Simulation summary

Formula, Symmetry, Theory, Remark, Highest phonon wavenumber at q = 0 (without LO–TO splitting) [cm⁻¹], experiment
monoclinic HgLiB3O6, "P21, #4", HSE06 hybrid DFT, without LO-TO splitting, 1580, -
trigonal Mg2CaSb2, "P-3m1, #164", r2SCAN meta-GGA, without LO-TO splitting, 250, -
Li8GeO6, P63cm, r2SCAN meta-GGA, without LO-TO splitting, 783, -
cubic TiFeTe, "F-43m, #216", r2SCAN meta-GGA, without LO-TO splitting, 268, -
tetragonal Si2O9P2, "I4/m, #87", r2SCAN meta-GGA, without LO-TO splitting, 1284, -
hexagonal Y3LiSiS7, "P63, #173", r²SCAN+rVV10, without LO-TO splitting, 563, -
RbNa2Nb3O9, P3c1, r²SCAN+rVV10, without LO-TO splitting, 915, -
monoclinic LiNaB12C2, "Pm, #6", r2SCAN meta-GGA, without LO-TO splitting, 1484, -
monoclinic GaInSe3, "Cc, #9", r2SCAN meta-GGA, without LO-TO splitting, 278, -
tetragonal LuCsO2, "I-42d, #122", r2SCAN meta-GGA, without LO-TO splitting, 712, -
monoclinic LaCs3I4Br2, "P21/c, #14", r²SCAN+rVV10, without LO-TO splitting, 149, -
Ca4GeN4, P21/c, r2SCAN meta-GGA, without LO-TO splitting, 687, -
monoclinic LaTaO4, P21/c, r2SCAN meta-GGA, without LO-TO splitting, 866, "highest zone-centre phonon 832 cm⁻¹ (polycrystal, 97.5% dense, infrared reflectivity fit)"
Li2CaTiO4, I-42m, r2SCAN meta-GGA, without LO-TO splitting, 719, -
BaBeSiO4, Cm, r2SCAN meta-GGA, without LO-TO splitting, 977, -
monoclinic BeN3Br, "C2/m, #12", r²SCAN+rVV10, without LO-TO splitting, 2360, -